Computed values

compound & space group & system & method & remark & result & lab value \\
\hline
BaNb$_{3}$O$_{8}$ (barium niobium oxide) & Amm2, orthorhombic & - & r²SCAN & - & photon-energy span of the optically clear window above the lowest-lying plasmon mode 1.94 eV; spectral width of the hyperbolic region 0.02 eV; chroma in the L*a*b* color space 12; CIE 1976 lightness (L*) 37; CIELAB a* -1; b* -12 & - \\
HfSF & P2$_{1}$3, cubic & - & r²SCAN & the magnetic order is undecided & magnetic moment per atom 0.33 μB/atom & - \\
TiMoRe$_{2}$ intermetallic & R3m, rhombohedral & - & r²SCAN & - & heat of formation -0.31 eV atom⁻¹ & - \\
SrLaC$_{4}$ (strontium lanthanum carbide) & P2/c, monoclinic & - & r²SCAN & - & magnetic moment per atom 0.00 μB/atom & - \\
Cu$_{5}$V$_{2}$O$_{10}$ (copper vanadium oxide) & P2$_{1}$/c, monoclinic & - & r2SCAN+U & - & heat of formation -1.44 eV atom⁻¹ & - \\
La$_{2}$WO$_{6}$ (lanthanum tungsten oxide) & Pmn2$_{1}$, orthorhombic & - & r²SCAN & - & incompressibility 129 GPa & - \\
KBa2AlTe4 & P-421c & temperature: 300 & Boltzmann equation in PET-MAD, on a structure that the potential relaxed and DFT didn't & - & orientationally averaged κ$_{ph}$ at room temperature from the BTE with MLIP force constants 0.58 W/(m K); maximum directional lattice thermal conductivity κ$_{lat}$ at room temperature (BTE with MLIP force constants) 0.70 W/(m K); lattice thermal conductivity along the least conductive direction at room temperature (BTE, machine-learned potential) 0.32 W/(m K); lattice thermal conductivity anisotropy ratio κ$_{max}$/κ$_{min}$ at room temperature (BTE, machine-learned potential) 2.19; average isotopically pure lattice thermal conductivity at room temperature (BTE, machine-learning potential) 0.58 W/(m K); avg. phonon linewidth/frequency (300 K, BTE, ML potential) 3.80 % & - \\
Na$_{2}$BaO (sodium barium oxide) & I4/mmm, tetragonal & - & r²SCAN & - & G 12 GPa; modulus of elasticity 28 GPa & - \\
Cu2SiSe3 & Imm2 & - & r2SCAN+rVV10 & - & incompressibility 76 GPa & - \\
CuGeSiP$_{3}$ & Cm, monoclinic & - & HSE & - & volume per atom 18.6 Å^3/atom & - \\
MgCoIn intermetallic & P4$_{2}$/mmc, tetragonal & (100) facet & r²SCAN & - & workfunction 3.75 eV & - \\
Li$_{2}$HfTiRh$_{2}$GeSi & R3m, rhombohedral & temperature: 900, bands: hse06, carriers: holes, doping: 19 & phonons at Γ and the response to a field (r2SCAN) & - & static dielectric constant used in AMSET 28.4; effective polar phonon energy 33 meV & - \\
bismuth pyrotitanate & P2$_{1}$, monoclinic & (001) facet & r²SCAN & - & E$_{vac}$ − E$_{VBM}$ 5.97 eV & - \\
Ge$_{2}$W$_{2}$Mo$_{3}$N$_{4}$Te$_{6}$S$_{2}$ & P3, trigonal & - & HSE & - & volume per atom 21.6 Å^3/atom & - \\
Li$_{2}$CuVS$_{4}$ (lithium copper vanadium sulfide) & P222, orthorhombic & - & r²SCAN & - & magnetic moment per atom 0.00 μB/atom & - \\
LiZnAlS$_{3}$ (lithium zinc aluminum sulfide) & Cc, monoclinic & - & r²SCAN & - & incompressibility 56 GPa & - \\
Cs2LiPO4 & Cmc21 & - & HSE & - & calculated bandgap 6.29 eV & - \\
Pa3O8 & P-62m & - & r²SCAN & - & G 53 GPa; modulus of elasticity 144 GPa & - \\
Li$_{4}$Ca$_{3}$O$_{5}$ (lithium calcium oxide) & R-3m, rhombohedral & - & HSE & - & calculated smallest valence-to-conduction band separation at the same k-point 6.09 eV & - \\
AcHg$_{2}$ intermetallic & Imma, orthorhombic & - & anisotropic Eliashberg theory in r2SCAN & - & anisotropic Migdal–Eliashberg critical temperature T$_{c}$ calculated with r²SCAN 3.8 K & - \\
SiO(SeO3) & P21 & - & HSE & - & calculated smallest valence-to-conduction band separation at the same k-point 5.90 eV & - \\
Bi2MgO4 & P42/mbc & - & r2SCAN+rVV10 & - & heat of formation -1.80 eV atom⁻¹ & - \\
orthorhombic cerium(III) vanadium(III) oxide & - & - & r2SCAN+U & - & volume per atom 12.0 Å^3/atom & volume 11.87 Å³/atom (diffraction) \\
ScHf$_{3}$B$_{2}$BiS & P3m1, trigonal & - & r²SCAN & - & G 81 GPa; modulus of elasticity 199 GPa & - \\
HfSnSe4 & P4122 & - & HSE & - & calculated bandgap 1.02 eV & - \\
CsPb$_{2}$F$_{6}$ (cesium lead fluoride) & Fm-3m, cubic & - & r2SCAN+rVV10 & - & heat of formation -2.50 eV atom⁻¹ & - \\
silicon disulfide & P2$_{1}$/c, monoclinic & - & r2SCAN+rVV10 & - & incompressibility 19 GPa & - \\
Li$_{2}$BeTe$_{2}$ (lithium beryllium telluride) & I-42d, tetragonal & - & r²SCAN & - & magnetic moment per atom 0.00 μB/atom & - \\
Ba$_{3}$Pd$_{2}$ intermetallic & P-3m1, trigonal & - & r²SCAN & - & heat of formation -0.47 eV atom⁻¹ & - \\
ScHf$_{2}$N$_{3}$ (scandium hafnium nitride) & I4/mmm, tetragonal & - & r²SCAN & - & magnetic moment per atom 0.00 μB/atom & - \\
RbAg$_{2}$ intermetallic & P6/mmm, hexagonal & - & r2SCAN+rVV10 & - & heat of formation 0.19 eV atom⁻¹ & - \\
TiVO3 & R3c & start: r²SCAN & spin-polarised G0W0 from r2SCAN & - & G0W0 quasiparticle energy of the lowest unoccupied d level measured from E$_{C}$ (r2SCAN start) 0.00 eV & - \\